First-principles data

crystal; space group; functional; mean atomic volume [Å³ per atom]; expt.
LaVI5O16; P21/c; PBE0; 16; volume = 15.52 Å³/atom (293 K, diffraction)
monoclinic Cu6Sn5; -; BEEF-vdW; 19; volume = 17.78 Å³/atom (diffraction)